formula, space group, system, measured, theory, remark, result
CsUO3Br, P21/m, +3% uniaxial strain along [010], -, GGA-PBEsol, without LO-TO splitting, highest-frequency Γ mode without LO–TO splitting 823 cm^-1
melilite Sr2CoGe2O7, -, -, "ordered moment 2.81 μB (for Co, 2.5 K, neutron powder diffraction)", PBE+U, -, max. atomic spin moment ms 2.690 Bohr magnetons
NaP3O8, C2/m, -, -, DFT-LDA, -, cell volume per atom 10.2 Å³/atom
GeSe2, Fdd2, "+2.4% biaxial strain in the (100) plane, other dimensions held", unstrained GeSe2 (P21/c): band gap 2.5 eV (crystalline), HSE06 hybrid DFT, -, computed lowest direct bandgap 2.627 eV